Compound & Space group & Theory & Result & measured \\
\hline
BiMgPd$_{2}$ & Fm$\bar{3}$m & r²SCAN & interband ε2 (0.5 eV) 26; interband ε2 (0.75 eV) 60; interband ε2 (1 eV) 20; interband ε2 (1.25 eV) 14; interband ε2 (1.5 eV) 16; interband ε2 (2 eV) 21 & - \\
C$_{14}$H$_{12}$InN$_{5}$O$_{8}$ & Aea2 & r2SCAN+rVV10 & formation energy -0.42 eV/atom & - \\
B$_{2}$MoNi & P2$_{1}$/m & r²SCAN & interband ε2 (0.5 eV) 31; interband ε2 (0.75 eV) 33; interband ε2 (1 eV) 30; interband ε2 (1.25 eV) 29; interband ε2 (1.5 eV) 29; interband ε2 (2 eV) 24 & - \\
C$_{6}$Mn$_{22}$Ni & Fm$\bar{3}$m & r²SCAN & plasma frequency 0.83 eV; rms Fermi velocity 0.78 ×10⁵ m/s; resistivity times mean free path 61.1 ×10⁻¹⁶ Ω m² & - \\
F$_{6}$KNaTh & P$\bar{3}$ & HSE & calculated least direct gap 9.35 eV; calculated band gap with spin-orbit coupling 9.15 eV; calculated least direct gap with spin-orbit coupling 9.18 eV & - \\
Hg2ZnF8 & P-1 & r2SCAN+rVV10 shifted to the HSE06 gap & refractive index at long wavelengths 2.41; electronic permittivity 5.80; refractive index at 589 nm 3.70; birefringence at long wavelengths 1.197; birefringence at 589 nm 2.240; onset of direct absorption at 1 per μm 1.82 eV & - \\
C4H2CsN3O4 & P21/c & r2SCAN+rVV10 & volume 12.1 Å³/atom & volume 12.92 Å³/atom (298 K, diffraction) \\
LaSbOSe2 & P4/nmm & r2SCAN+rVV10 & nearest neighbours (La–O) 2.38 Å; nearest neighbours (Sb–Se) 2.53 Å & - \\
AuY & Pnma & r²SCAN & mean Bader basin volume (Y) 16.2 Å³; mean Bader basin volume (Au) 31.4 Å³ & - \\
Ca$_{2}$MgN$_{4}$W & Pmn2$_{1}$ & r²SCAN & cohesive energy with spin-orbit coupling 5.25 eV/atom & - \\
Se$_{6}$Tl$_{2}$Y$_{2}$Zr & C2/m & r2SCAN+rVV10 & electron mass (along b) 0.39 m_e; electron mass (at 19° from the normal to the bc plane) 1.3 m_e; electron mass (at 19° from c) 2.9 m_e & - \\
C3H18ClLaNO13P3 & Cc & r2SCAN+rVV10 & elastic constant (C44) 19.2 GPa; elastic constant (C55) 15.5 GPa; elastic constant (C66) 9.0 GPa; elastic constant (C15) 2.1 GPa; elastic constant (C25) 1.4 GPa; elastic constant (C35) 2.2 GPa & - \\
Cu$_{5}$Mg & Cmmm & r²SCAN & reflectance (450 nm) 50 %; reflectance (550 nm) 68 %; reflectance (633 nm) 84 %; reflectance (650 nm) 87 % & - \\
Cs$_{2}$GeO$_{12}$W$_{3}$ & C2 & HSE & calculated band gap 4.15 eV & - \\
Ba$_{2}$SiTe$_{5}$ & Cm & r2SCAN+rVV10 & formation energy -1.06 eV/atom & - \\
Cs$_{2}$F$_{6}$NiZn & R$\bar{3}$m & r2SCAN+U & nearest neighbours (Zn–F) 2.03 Å; nearest neighbours (Ni–F) 2.05 Å; nearest neighbours (Cs–F) 2.99 Å & - \\
B$_{2}$Rh$_{2}$Sr & Fddd & r²SCAN & mean Bader basin volume (Sr) 17.1 Å³; mean Bader basin volume (Rh) 18.7 Å³; mean Bader basin volume (B) 10.5 Å³ & - \\
AsBaH & P2$_{1}$/m & r2SCAN+rVV10 & distance to the next valence band 0.00 eV & - \\
AgAlIn$_{4}$Te$_{8}$ & P$\bar{4}$2m & r2SCAN+rVV10 & gap slope with pressure 75.7 meV/GPa; calculated gap slope with log volume -2.25 eV; calculated least direct gap slope with log volume -1.33 eV; hydrostatic bulk modulus 29.7 GPa & - \\
C$_{11}$H$_{19}$N$_{3}$O$_{6}$ & P$\bar{1}$ & r2SCAN+rVV10 & electrons per atom (filled shells, N 2p) 3.6; band centre from the valence band top (filled shells, N 2p) -5.53 eV & - \\
Ba$_{2}$GaS$_{5}$Sb & Cmc2$_{1}$ & r2SCAN+rVV10 & energy above hull 49 meV/atom; cohesive energy 4.33 eV/atom; density 4.44 g/cm³; formation energy with spin-orbit coupling -1.478 eV/atom & - \\
Ba$_{4}$Cu$_{3}$Zn & Pmm2 & r²SCAN & resistivity times mean free path along worst axis 33.8 ×10⁻¹⁶ Ω m² & - \\
Br$_{6}$CoZr & C2/c & r2SCAN+U+rVV10 & volume 29.0 Å³/atom & - \\
Ra$_{2}$BiCmO$_{6}$ & C2/m & r²SCAN & hole mass (at 2° from the normal to the bc plane) 0.79 m_e; hole mass (at 2° from c) 1.6 m_e; hole mass (along b) 1.6 m_e & - \\
MnIn2SbSe6 & C2/c & r2SCAN+rVV10 & electrons per atom (filled shells, Mn 3d) 5.3; band centre from the Fermi level (filled shells, Mn 3d) -3.33 eV; electrons per atom (filled shells, In 5s) 1.0; band centre from the Fermi level (filled shells, In 5s) -6.51 eV; electrons per atom (filled shells, In 5p) 1.6; electrons per atom (filled shells, Sb 5s) 1.9 & - \\
PuReB2 & Pnma & r²SCAN & mean Bader charge (Pu) 1.31 e; mean Bader charge (Re) -0.01 e; mean Bader charge (B) -0.65 e & - \\
Al$_{2}$Pt$_{2}$Zn & P$\bar{3}$m1 & r²SCAN & interband ε2 (3 eV) 10; interband ε2 (5 eV) 6.8 & - \\
Ag$_{3}$GePd$_{12}$ & P4/mmm & r²SCAN & net magnetic moment 0.04 μB/atom & - \\
La2Pt4CuP3 & P-4m2 & r²SCAN & absorption of a small sphere in water (400 to 700 nm) 14 μm²/μm³; absorption of a small sphere in water (700 to 1350 nm) 7.8 μm²/μm³ & - \\
AlAuLi & P6$_{3}$/mmc & r²SCAN & formation energy -0.55 eV/atom & - \\
Pt3Ag4 & C2/m & r²SCAN & states at the Fermi level 0.41 per eV per atom & - \\
scheelite strontium tungstate & I4$_{1}$/a & r2SCAN + SOC & r2SCAN gap with the coupling 4.92 eV & - \\